Simulation summary

When monoclinic Mo4S7Se [#8] (under biaxial strain of -0.8% in the (100) plane) is calculated with GFN1-xTB (tight binding) (remark: doubtful: it relaxed to a cell whose proportions differ from the given one's by over 8%), the volume is 18.0 Å³ per atom.

We ran PBE+U on hexagonal Pd8EuErB2 [#191] and found that its volume is 16.4 Å³ per atom.

We ran PET-OMAD-S (machine-learned potential) on rhombohedral AlBiO3 [#161] (at 2.5 GPa, initial structure P1) and found that its volume is 10.8 Å³ per atom.

When Ca2FeB2O6 [P21/c] is calculated with PBE+U, the volume is 12.0 Å³ per atom.

We ran PW91 on trigonal Ti2Hf4CN5 [#164] and found that its volume is 11.3 Å³ per atom.

Measurements on unstrained AlCu (C2/m) find a volume of 14.03 Å³/atom (diffraction). When eta2-AlCu [C2/m] (+3% biaxial strain in the (001) plane) is calculated with EAM (force field), the volume is 13.7 Å³ per atom.

In the lab, TaMoN (P4/nmm) shows a volume of 12.34 Å³/atom (diffraction). When TaMoN [P4/nmm] is calculated with DFT-PBE, the volume is 12.5 Å³ per atom.

We ran DFT (LDA) on monoclinic PbGeS3 [#8] and found that its volume is 23.9 Å³ per atom.